Compound & Symmetry & Case & Method & Cell volume per atom [Å³ per atom] & observed \\
\hline
B$_2$PAs & P$\bar{4}$m2, no. 115 & uniaxial strain ε = -1.2% along [100] & PET-MAD-S 1.6 (machine-learned potential) & 13 & - \\
AuCu$_2$Ag & Pmmm, no. 47 & - & PET-MAD-S 1.6 (machine-learned potential) & 15 & - \\
CsTlCu$_2$BrCl$_3$ & P1, no. 1 & - & GGA-PBEsol & 31 & - \\
Ta$_3$NbAu$_6$ & Amm2, no. 38 & - & HSE & 17 & - \\
Hf$_6$N$_2$O & P$\bar{3}$1m, no. 162 & under an applied pressure of 7.5 GPa & GGA-PBEsol & 14 & - \\
InMg$_5$ & P4/mmm, no. 123 & - & PET-OMAD-S (machine-learned potential) & 23 & - \\
CdZn$_4$SeTe$_4$ & R3m, no. 160 & (10$\bar{1}$0) plane strained biaxially by +1.2% & HISS & 29 & - \\
Cu$_2$CdSnSe$_3$Te & Cm, no. 8 & - & r²SCAN & 26 & - \\
WPd$_2$ & Immm, no. 71 & (001) plane strained biaxially by +1% & AM05 & 15 & - \\
Na$_3$TaSSe$_3$ & R3m, no. 160 & - & PET-OMAD-S+D3(BJ) (machine-learned potential) & 40 & - \\
Heusler TiPd$_2$Sn & - & - & PET-OMat-S (machine-learned potential) & 17 & - \\
Hg4Se3Te & Amm2 & - & BEEF-vdW & 34 & - \\
Cs$_2$RbI$_3$ & P$\bar{3}$m1, no. 164 & - & r²SCAN & 56 & - \\
MgHgS$_2$ & P$\bar{4}$m2, no. 115 & under an applied pressure of 4 GPa & r²SCAN & 23 & - \\
Ba$_2$GaNbO$_6$ & Fm$\bar{3}$m, no. 225 & - & CHGNet 0.3.0 (machine-learned potential) & 14 & - \\
Zr3ScV4Ge4 & I4mm & - & PET-MAD-S 1.6 (machine-learned potential) & 17 & - \\
Mg$_2$Zn$_3$STe$_4$ & R3m, no. 160 & (11$\bar{2}$0) plane strained biaxially by +0.5% & r²SCAN & 29 & - \\
Cu3O & P-31m & at 12 GPa & HSE & 10 & - \\
Sc$_2$InAlN$_4$ & R$\bar{3}$m, no. 166 & (0001) plane strained biaxially by +1.5% & PET-OMAD-S (machine-learned potential) & 11 & - \\
NbIrPb & F-43m & - & LDA & 20 & - \\
Pd$_4$Se & P$\bar{4}$2$_1$c, no. 114 & uniaxial strain ε = +2.4% along [001] & PET-OMAD-S (machine-learned potential) & 15 & - \\
In$_3$GaS$_3$Se$_3$ & R3, no. 146 & - & GGA-PBEsol & 23 & - \\
CsBiN & C2/m & - & r²SCAN & 38 & - \\
AuVO$_3$ & R$\bar{3}$, no. 148 & - & OFR2 & 12 & - \\
ZrTiPt$_2$Si$_2$ & P$\bar{4}$m2, no. 115 & - & LDA & 17 & - \\
LuCuSi & P63mc & - & HSE & 17 & LuCuSi (P63/mmc): volume 17.33 Å³/atom (diffraction) \\
ReFe$_2$In & Fm$\bar{3}$m, no. 225 & - & GGA-PBEsol & 13 & - \\
LiMoOsGa & F$\bar{4}$3m, no. 216 & - & PET-MAD-S 1.6 (machine-learned potential) & 14 & - \\
Ruddlesden–Popper Sr$_4$Ti$_3$O$_{10}$ & - & (001) plane strained biaxially by -1% & r²SCAN & 12 & - \\
L12 Fe$_3$Ga & - & - & PET-OMat-S (machine-learned potential) & 12 & volume 12.45 Å³/atom (diffraction) \\
GaAlNAs & P3m1, no. 156 & under an applied pressure of 3 GPa & TM & 16 & - \\
PbP$_2$Te$_4$ & R$\bar{3}$m, no. 166 & - & rVV10 & 29 & - \\